DFT results

Calculations on tetragonal LiMn$_{2}$InTe$_{4}$ (I-42m, No. 121) with MACE-MPA-0 (machine-learned potential) (remark: without LO-TO splitting) yield a highest phonon wavenumber at q = 0 (without LO–TO splitting) of 331 cm-1.
With GFN1-xTB (tight binding), we obtain for hexagonal NbWS$_{2}$Se$_{2}$ (P-6m2, No. 187) (remark: without LO-TO splitting) a highest phonon wavenumber at q = 0 (without LO–TO splitting) of 433 cm-1.
Calculations on trigonal Cd$_{2}$HgS$_{2}$Se (P3m1, No. 156) with PET-OMAD-S (machine-learned potential) (remark: without LO-TO splitting) yield a highest phonon wavenumber at q = 0 (without LO–TO splitting) of 284 cm-1.
With GGA-PBEsol, we obtain for wurtzite CdS (P6$_{3}$mc, No. 186) (3 GPa) (remark: without LO-TO splitting) a highest phonon wavenumber at q = 0 (without LO–TO splitting) of 315 cm-1. Experimentally, CdS (F-43m) has a highest zone-centre phonon of 246 cm⁻¹ (film, 4.1 nm, 100 K, in situ resonant Raman).